Calculated properties

[HSE06] AuCu2SbS4 [I-42m], -2% uniaxial strain along [001] (remark: doubtful): computed band gap = 0.5 eV
[HSE06+D3] tellurium disulfide [No. 164]: density = 4.291 g/cm³, mean distance to the nearest neighbour = 2.653 Å, lattice constant a = 3.771 Å, lattice constant c = 6.025 Å, shortest distance from Te to another atom = 2.653 Å
[PBEsol+D3] Au4NaKRb2Se2S2 [No. 44]: hole mass (harmonic mean over directions) = 0.768 m_e
[LDA] SnTi2Ca2O8 [No. 12] (remark: doubtful: it includes the strain energy of another functional's geometry): energy of formation = -3.2 eV/atom
[MS1] B2 RuV [No. 221], +1% (110) biaxial strain: volume = 13 Å³/atom; vs experimental value: unstrained RuV (Pm-3m): volume 13.50 Å³/atom (diffraction)
[DD-RSH-CAM] calcium magnesium oxide [No. 59]: computed band gap = 7.6 eV
[PET-OMat-S (machine-learned potential)] scandium(III) sulfide [No. 12]: volume = 21 Å³/atom
[r2SCANh] Zn5MgS3Se3 [No. 156], using the CdZn5S3Se3 cell parameters: computed band gap = 2.6 eV